crystal & space group & system & method & remark & highest phonon wavenumber at q = 0 (without LO–TO splitting) [1/cm] & measured \\
\hline
TiNbSb & P4/nmm & - & DFT (PBEsol) & without LO-TO splitting & 274 & - \\
Y$_{2}$Mn$_{2}$Ga$_{2}$C & C2/m & - & PET-OMat-S (machine-learned potential) & without LO-TO splitting & 661 & - \\
TlHgNO$_{3}$Cl$_{2}$ & P6$_{3}$/mmc & - & SevenNet-l3i5 (machine-learned potential) & without LO-TO splitting & 1281 & - \\
CdSb$_{2}$S$_{4}$ & R-3m & - & PET-MAD-S 1.6+D3(BJ) (machine-learned potential) & without LO-TO splitting & 284 & - \\
SrMnSO6 & P312 & - & SevenNet-l3i5 (machine-learned potential) & without LO-TO splitting & 712 & - \\
TiNb$_{3}$S$_{6}$Se$_{2}$ & R-3m & - & PET-OMAD-S (machine-learned potential) & without LO-TO splitting & 353 & - \\
C8H12 & C2/c & at 6 GPa & rVV10 & without LO-TO splitting & 3206 & - \\
MgIn$_{2}$GeN$_{4}$ & I-42m & - & DFT (PBEsol) & without LO-TO splitting & 677 & - \\
Li$_{5}$AgCu & Imm2 & - & DFT (PBEsol) & without LO-TO splitting & 408 & - \\
SrLaRu$_{2}$Si$_{2}$ & P4mm & - & DFT (PBEsol) & without LO-TO splitting & 364 & - \\
C12H16NiO2S8 & P-1 & - & r2SCAN+D3(BJ) & without LO-TO splitting & 3130 & - \\
Sr$_{3}$ZnO$_{4}$ & Amm2 & - & rigid-ion Morse (force field) & without LO-TO splitting & 543 & - \\
beta-InSe & - & (0001) in-plane biaxial strain of +2% & SevenNet-l3i5+D3(BJ) (machine-learned potential) & without LO-TO splitting & 210 & unstrained InSe (P63/mmc): highest zone-centre phonon = 227 cm⁻¹ (micro-Raman at room temperature) \\
CoNi$_{12}$Cu$_{3}$ & P4/mmm & - & PET-OMat-S (machine-learned potential) & without LO-TO splitting & 285 & - \\
MnFe$_{2}$Co & I4/mmm & - & SevenNet-l3i5 (machine-learned potential) & without LO-TO splitting & 234 & - \\
Zn4Sn2S3Se3 & Cm & - & DFT (PBEsol) & without LO-TO splitting & 348 & - \\
BiMoN$_{2}$ & R-3m & - & MACE-MPA-0 (machine-learned potential) & doubtful: it relaxed to a cell whose proportions differ from the given one's by over 8%; without LO-TO splitting & 349 & - \\
Hf$_{7}$SiC$_{2}$N$_{2}$ & Pmm2 & - & MACE-MPA-0 (machine-learned potential) & without LO-TO splitting & 504 & - \\
Hg2STe & R3m & - & DFT (PBEsol) & without LO-TO splitting & 239 & - \\
Fe$_{3}$Al$_{2}$Sn & P-3m1 & - & DFT (PBEsol) & without LO-TO splitting & 334 & - \\
CaLu2ZrO6 & R3 & - & MACE-MPA-0+D3(BJ) (machine-learned potential) & without LO-TO splitting & 621 & - \\
Ba$_{2}$ZrSnO$_{6}$ & P4/mmm & - & SevenNet-l3i5 (machine-learned potential) & without LO-TO splitting & 672 & - \\
Ti5Ir3 & Im-3m & - & PET-OMat-S (machine-learned potential) & without LO-TO splitting & 286 & - \\
Zr$_{3}$TaC$_{2}$N$_{2}$ & R-3m & - & PET-OMat-S (machine-learned potential) & without LO-TO splitting & 640 & - \\
Sr$_{2}$Pt$_{2}$SiGe$_{5}$ & Amm2 & - & MACE-MPA-0 (machine-learned potential) & without LO-TO splitting & 290 & - \\
In$_{4}$AlPAs$_{4}$ & Cm & - & SevenNet-l3i5+D3(BJ) (machine-learned potential) & without LO-TO splitting & 375 & - \\
Mg$_{2}$SnZn$_{2}$Te$_{5}$ & I-4m2 & - & PET-MAD-S 1.6 (machine-learned potential) & without LO-TO splitting & 301 & - \\
RbK3I4 & Cmmm & - & SevenNet-0 (machine-learned potential) & without LO-TO splitting & 100 & - \\
NiPdSi & P4/nmm & - & DFT (PBEsol) & without LO-TO splitting & 437 & - \\
Ca$_{2}$Al$_{2}$Se$_{3}$Te$_{2}$ & P-3m1 & - & PET-OMAD-S+D3(BJ) (machine-learned potential) & without LO-TO splitting & 467 & - \\
NaLi$_{2}$LaBi$_{2}$ & P-3m1 & - & PET-OMAD-S (machine-learned potential) & without LO-TO splitting & 318 & - \\
Pb$_{2}$Zn$_{2}$SSe$_{3}$ & P3m1 & - & PET-OMAD-S (machine-learned potential) & without LO-TO splitting & 253 & - \\